Computed values

HSE06 run on SnGe₃ [R3̄m], substitutional aluminum impurity at the germanium site (site 3 of 3), dopant: Al, 16.7% finished: density of states N(E) averaged over approximately EF ± 0.4 eV = 0.174 states/eV per atom
rev-vdW-DF2 run on ThCr2Si2-type BaRu₂As₂(101) surface [I4/mmm], slab thickness = 11.8 Å finished: calculated bandgap = 0.00 eV [lab value: bulk BaRu2As2 (I4/mmm): band gap 0 eV (metallic, no gap)]
LDA+U run on rhombohedral germanium monotelluride, substitutional cobalt impurity at the germanium site, 1 of 16 replaced (remark: doubtful: the moment doesn't fit the electron count, so bands are partly filled on this k-mesh) finished: total spin magnetic moment of the cell = 1.764 μB, largest atomic spin magnetic moment = 1.826 μB
PBEsol run on Ba₂Pd₃As₃ [Immm], substitutional strontium impurity at the barium site (next to 8 As and 6 Pd), 1 of 8 replaced finished: density of states N(E) averaged over approximately EF ± 0.4 eV = 0.378 states/eV per atom
LDA run on ScZn2Ga2 [I4/mmm], (100) surface, 3.9 Å film finished: E_vac − EF = 4.22 eV
PBEsol run on Pd4Cu3Sn2 [C2/m], (100) surface, 8.0 Å film finished: E_surf = 1.49 J/m^2
PET-OMat-S (machine-learned potential) run on Co4IrPtCu4Al6 [Fmm2] finished: isotropic aggregate VS = 2.526 km/s, Debye temperature derived from elastic moduli = 363.8 K
r2SCAN+rVV10 run on Ge₂AlTaO₆ [R3], 2D form, 1L nanosheet finished: cleaving energy = 0.25 J/m^2
HSE06 run on Ga7AlP2As6 [R3m], In substituting for Ga (site 4 of 7), 1 in 21 finished: calculated widest DOS gap near the Fermi level EF = 1.686 eV, calculated occupied-unoccupied gap = 1.686 eV
PBEsol run on Lu₂MnSe₄ [I4₁/amd] finished: largest atomic spin magnetic moment = 4.253 μB
PBEsol run on Ga2AlN2P [Imm2], (100) surface, 6.8 Å film finished: ionisation energy = 5.53 eV
HSE06 run on Mn₂Ga₂Si(101̄0) surface [P3̄m1], slab thickness = 10.4 Å finished: magnetic moment per atom = 1.31 μ_B/atom